Crystal, Symmetry, System, Method, Remark, Result
(210)-oriented double perovskite Ba2SmSbO6 surface, -, -, r²SCAN, -, surface energy σ 1.3 J/m²
tetragonal Sc4CSb2, I4/mmm, pH: 7, "a Pourbaix diagram (r2SCAN, with tabulated energies of ions and oxides)", -, Pourbaix decomposition energy at pH 7 and 1.23 V 6.48 eV atom⁻¹; atomic fraction lost to dissolution or gas evolution at pH 7 and 1.23 V (excluding O and H) 14 %; volume ratio of oxygen-containing solid products to the parent phase at pH 7 and 1.23 V 1.3
orthorhombic Cd2ZnSe2S, Cmc2_1, -, "at 0 K, r2SCAN", -, max. clamped EO coefficient rij 3.04 pm/V; maximum clamped electro-optic figure of merit n³r/ε (ε along the field) 4.57 pm/V; highest clamped EO figure of merit n³r 45.4 pm/V
tetragonal BiGa2S4, P4/nnc, -, "AMSET without the carriers' screening of phonons (r2SCAN's bands fitted to HSE06's, with spin-orbit coupling)", -, "AMSET electron drift mobility at T = 900 K 0.0 cm²/(V s); n-type PF_max at 900 K calculated with AMSET 0.9 μW/(cm K²); Seebeck coefficient calculated with AMSET at 900 K and an electron concentration of 10¹⁹ cm⁻³ -521 uV/K; peak n-type ZT at 900 K with an assumed lattice thermal conductivity 0.08; μe (AMSET, 900 K, second-best axis) 0.0 cm²/(V s); inverse electron lifetime due to polar phonons in the impurity-free crystal at 900 K 729.5 per ps"
orthorhombic RbClO4, -, -, DD-RSH-CAM with spin-orbit coupling, -, "calculated DD-RSH-CAM direct–fundamental gap difference Eg,dir − Eg 0.02 eV"
trigonal K2HfF6, P-3m1, -, r2SCAN0, without LO-TO splitting, top zone-centre optical mode 612 cm⁻¹
cubic Cu5FeO8, F-43m, -, r2SCAN+U, without scattering by spins, "a-axis lattice thermal conductivity κ_lat at room temperature (r2SCAN+U, phonon BTE) 14.52 W/(m K); b-axis κL at room temperature from the phonon BTE with r2SCAN+U 14.52 W/(m K); c-axis lattice thermal conductivity at room temperature from the Boltzmann transport equation with r2SCAN+U 14.52 W/(m K); lattice thermal conductivity along the most conductive direction at room temperature (BTE, r2SCAN+U) 14.52 W/(m K); directionally averaged isotopically pure lattice thermal conductivity κ_lat at room temperature from the Boltzmann transport equation with r²SCAN+U 14.61 W/(m K)"
Pt2Si, I4/mmm, -, r²SCAN, -, spin polarization of the current (negative for minority spin) 0.00 %; smallest principal value of the plasma frequency tensor 6.20 eV; maximum plasma frequency over all directions 9.18 eV; resistivity–MFP product 11.0 10⁻¹⁶ Ω m²; (ρλ)_min (best transport axis) 6.4 10⁻¹⁶ Ω m²; ρ0λ along the worst transport axis 16.9 10⁻¹⁶ Ω m²